{"compound": "rhombohedral Al2NP", "space_group": "R3m", "system": "uniaxially strained by +1% along [1-100]", "method": "DFT-LDA", "remark": "without LO-TO splitting", "highest Γ-point phonon frequency [cm-1]": 650}
{"compound": "tetragonal Ga4AlN5", "space_group": "I-4", "method": "MACE-MPA-0 (machine-learned potential)", "remark": "without LO-TO splitting", "highest Γ-point phonon frequency [cm-1]": 675}
{"compound": "θ-TaN", "space_group": "P-6m2", "method": "CHGNet 0.3.0 (machine-learned potential)", "remark": "without LO-TO splitting", "highest Γ-point phonon frequency [cm-1]": 536}
{"compound": "InGaN2", "space_group": "P3m1", "method": "PET-OMat-S (machine-learned potential)", "remark": "without LO-TO splitting", "highest Γ-point phonon frequency [cm-1]": 622}
{"compound": "trigonal CaCd2P2", "space_group": "P-3m1", "method": "DFT (PBEsol)", "remark": "without LO-TO splitting", "highest Γ-point phonon frequency [cm-1]": 254}
{"compound": "tetragonal InAlPSb", "space_group": "P-4m2", "system": "lattice fixed to that of InAlAsSb", "method": "MACE-MPA-0 (machine-learned potential)", "remark": "without LO-TO splitting", "highest Γ-point phonon frequency [cm-1]": 329}
{"compound": "trigonal InAlAsSb", "space_group": "P3m1", "system": "uniaxially strained by -0.5% along [11-20]", "method": "PET-OMat-S+D3(BJ) (machine-learned potential)", "remark": "without LO-TO splitting", "highest Γ-point phonon frequency [cm-1]": 299}
{"compound": "hexagonal Nb2CSb", "space_group": "P63/mmc", "system": "lattice fixed to that of Nb2CAs", "method": "MACE-MPA-0 (machine-learned potential)", "remark": "without LO-TO splitting", "highest Γ-point phonon frequency [cm-1]": 637}
{"compound": "cubic LaSn3", "space_group": "Pm-3m", "system": "lattice fixed to that of LaPb3", "method": "DFT (PBE)", "remark": "without LO-TO splitting", "highest Γ-point phonon frequency [cm-1]": 112}
{"compound": "cubic Pb3WS6", "space_group": "Fm-3m", "method": "PET-OMat-S (machine-learned potential)", "remark": "without LO-TO splitting", "highest Γ-point phonon frequency [cm-1]": 432}
{"compound": "hexagonal Na2MgSn", "space_group": "P63/mmc", "method": "BLYP", "remark": "without LO-TO splitting", "highest Γ-point phonon frequency [cm-1]": 247}
{"compound": "orthorhombic B3Al2P3As2", "space_group": "Imm2", "method": "DFT (PBEsol)", "remark": "without LO-TO splitting", "highest Γ-point phonon frequency [cm-1]": 687}
{"compound": "PdCo3GeSi3", "space_group": "R3", "method": "PET-OMat-S (machine-learned potential)", "remark": "without LO-TO splitting", "highest Γ-point phonon frequency [cm-1]": 382}
{"compound": "tetragonal SrTiO3", "space_group": "P4mm", "experimental value": "SrTiO3 (cubic perovskite, Pm-3m): highest zone-centre phonon 546 cm⁻¹ (earlier experimental reports)", "method": "DFT (r2SCAN)", "remark": "without LO-TO splitting", "highest Γ-point phonon frequency [cm-1]": 540}
{"compound": "As2Se3", "system": "two-dimensional crystal, biaxial in-plane strain ε = +1.6%", "method": "DFT (r2SCAN)", "remark": "doubtful: it relaxed to a cell whose proportions differ from the given one's by over 8%; without LO-TO splitting", "highest Γ-point phonon frequency [cm-1]": 291}
{"compound": "trigonal In2AlAsSb2", "space_group": "P3m1", "system": "at 2 GPa", "method": "SevenNet-l3i5+D3(BJ) (machine-learned potential)", "remark": "without LO-TO splitting", "highest Γ-point phonon frequency [cm-1]": 359}
{"compound": "orthorhombic HfSiO4", "space_group": "Cmmm", "system": "uniaxially strained by +1.5% along [001]", "experimental value": "unstrained HfSiO4 (I41/amd): highest zone-centre phonon 1018 cm⁻¹ (Raman spectroscopy)", "method": "DFT (PBE)", "remark": "without LO-TO splitting", "highest Γ-point phonon frequency [cm-1]": 829}
{"compound": "rhombohedral Mg4ZnO5", "space_group": "R-3m", "method": "DFT (PBE)", "remark": "without LO-TO splitting", "highest Γ-point phonon frequency [cm-1]": 646}
{"compound": "TiAl", "space_group": "P-6m2", "method": "DFT (PBE)", "remark": "without LO-TO splitting", "highest Γ-point phonon frequency [cm-1]": 336}
{"compound": "rhombohedral NbS2", "space_group": "R-3m", "experimental value": "NbS2 (3-layer polytype, R3m): highest zone-centre phonon 450 cm⁻¹ (Raman spectroscopy)", "method": "PBE+D3(BJ)", "remark": "without LO-TO splitting", "highest Γ-point phonon frequency [cm-1]": 403}
{"compound": "C11b WSi2", "system": "uniaxially strained by -3.6% along [001]", "experimental value": "WSi2 (I4/mmm): highest zone-centre phonon 450 cm⁻¹ (film, Raman scattering)", "method": "DFT (PBE)", "remark": "without LO-TO splitting", "highest Γ-point phonon frequency [cm-1]": 492}
{"compound": "orthorhombic CsAu2I3", "space_group": "Cmcm", "method": "PET-OMat-S (machine-learned potential)", "remark": "without LO-TO splitting", "highest Γ-point phonon frequency [cm-1]": 146}
{"compound": "tetragonal LaIrGe3", "space_group": "I4mm", "method": "DFT (r2SCAN)", "remark": "without LO-TO splitting", "highest Γ-point phonon frequency [cm-1]": 252}
{"compound": "hexagonal SnGe", "space_group": "P63mc", "system": "+1.2% equibiaxial strain in (11-20)", "method": "DFT-LDA", "remark": "without LO-TO splitting", "highest Γ-point phonon frequency [cm-1]": 239}
{"compound": "Y2ScAlN4", "space_group": "P2/m", "method": "DFT (r2SCAN)", "remark": "without LO-TO splitting", "highest Γ-point phonon frequency [cm-1]": 656}
{"compound": "tetragonal Fe2Pt3Co3", "space_group": "P-4m2", "method": "PET-OMat-S (machine-learned potential)", "remark": "without LO-TO splitting", "highest Γ-point phonon frequency [cm-1]": 237}
{"compound": "orthorhombic NiSi", "space_group": "Pmmn", "system": "under biaxial strain of +1.5% in the (001) plane, other dimensions fixed", "experimental value": "NiSi (Pnma): highest zone-centre phonon 398 cm⁻¹ (film, Raman scattering at room temperature)", "method": "PET-OMat-S (machine-learned potential)", "remark": "without LO-TO splitting", "highest Γ-point phonon frequency [cm-1]": 400}
{"compound": "In6SbAs2P3", "space_group": "P31m", "method": "PET-MAD-S 1.6 (machine-learned potential)", "remark": "without LO-TO splitting", "highest Γ-point phonon frequency [cm-1]": 304}
{"compound": "orthorhombic YSc2In2N5", "space_group": "Imm2", "system": "-1% equibiaxial strain in (001)", "method": "DFT-LDA", "remark": "without LO-TO splitting", "highest Γ-point phonon frequency [cm-1]": 613}
{"compound": "LiNbO2", "space_group": "P63/mmc", "system": "+1% biaxial strain in the (11-20) plane", "method": "DFT (PBEsol)", "remark": "without LO-TO splitting", "highest Γ-point phonon frequency [cm-1]": 696}
{"compound": "trigonal LiInTe2", "space_group": "P3m1", "system": "under biaxial strain of +2.25% in the (0001) plane, other dimensions fixed", "method": "DFT (PBE)", "remark": "without LO-TO splitting", "highest Γ-point phonon frequency [cm-1]": 315}
{"compound": "rhombohedral RhPt", "space_group": "R-3m", "system": "-1.6% equibiaxial strain in (0001)", "method": "DFT (PBEsol)", "remark": "without LO-TO splitting", "highest Γ-point phonon frequency [cm-1]": 233}